First-principles data

At the r2SCAN+D3 level, wolframite-type MnMoO4 (space group P2/c) (remark: D3 may have made this false) shows a calculated band gap of 1.16 eV.
Experimentally, Cs3Sb2I9 (P-3m1) has a = 8.435, c = 10.39 Å (diffraction). According to optB86b-vdW, Cs3Sb2I9 (space group P-3m1) has a unit cell dimension a of 8.380 Å and a lattice parameter c of 10.360 Å.
In the lab, ScPt (Pm-3m) shows a formation enthalpy of -209.6 kJ/mol. According to PET-OMat (a learned potential that was trained on PBE), at its own relaxed structure and not DFT's, B2 ScPt (space group Pm-3m) has a formation energy of -1.21 eV per atom.
As measured, Cu3Mg(OH)6Cl2 (P-3m1) has a = 6.273, c = 5.747 Å (293 K, diffraction). According to B3LYP, Cu3Mg(OH)6Cl2 (space group P-3m1) has a unit cell dimension a of 6.339 Å and a lattice parameter c of 5.912 Å.
As measured, WOCl4 (I4) has a formation enthalpy of -689 kJ/mol (tetragonal). According to hybrid DFT (HSE06), WOCl4 (space group I4) has a formation energy of -1.21 eV per atom.
According to vdW-DF2, Nb2AlC MAX phase has a cell volume per atom of 15.4 Å³/atom.
As measured, ZrSiS (P4/nmm) has a = 3.55, c = 8.07 Å (PbFCl type, X-ray diffraction). At the DFT (LDA) level, ZrSiS (space group P4/nmm) shows a unit cell dimension a of 3.499 Å and a lattice parameter c of 7.970 Å.
According to vdW-DF-cx, CrS (space group C2/c) (remark: in its own antiferromagnetic order) has a net magnetic moment μ of 0.00 Bohr magnetons per atom.
Experiment gives NiSe2 (Pa-3) a formation enthalpy of -109 kJ/mol (give or take 0.044, at 298 K). At the hybrid DFT (HSE06) level, pyrite-type NiSe2 (space group Pa-3) shows a formation energy of -0.54 eV per atom.
In the lab, Nd2Zr2O7 (Fd-3m) shows a formation enthalpy of -967.24 kcal/mol (298 K). According to B3LYP, pyrochlore Nd2Zr2O7 has a formation energy of -3.79 eV per atom.
When Rh (Fm-3m) is measured, the C44 is 184.1 GPa (single crystal, 300 K). At the rVV10 level, Rh (space group Fm-3m) shows a second-order elastic constant C33 of 384 GPa, a second-order elastic constant C44 of 173 GPa and a second-order elastic constant C66 of 173 GPa.
At the HSE06+D3 level, LiMgPO4 (space group Pnma) shows a calculated band gap of 7.84 eV.